[DFT-PBEsol] NiPtS2 (P-3m1): calculated band gap = 0.00 eV
[DFT (LDA)] HfSn2SiO8 (Cmm2): calculated band gap = 1.76 eV
[PBE0@PBE] Ge2SSe (Pmn21), -0.5% biaxial strain in the (010) plane: calculated band gap = 1.85 eV; vs measured: unstrained Ge2SSe (alloy, Pnma): band gap = 1.38 eV (polarised absorption and photoreflectance)
[GW (G0W0 from LDA)] rock salt MgTe: calculated band gap = 1.20 eV; vs measured: MgTe (phase not stated): band gap = 3.5 eV (approximate)